DFT results

Crystal	Symmetry	measured	Theory	Result
cubic GeTe₁₆Zn₁₅	I-43m	-	r2SCAN+rVV10	total magnetic moment per atom 0.00 μB per atom
monoclinic Bi₂Br₁₀CaCdI₂Mg	C2	-	HSE06	calculated bandgap energy 3.48 eV
trigonal Se₂SiTi₂	P-3m1	-	r2SCAN	mean atomic volume 20.6 Å3/atom
thoreaulite (O₆SnTa₂)	-	O6SnTa2 (Cc): volume = 12.85 Å³/atom (diffraction)	HSE06	mean atomic volume 13.0 Å3/atom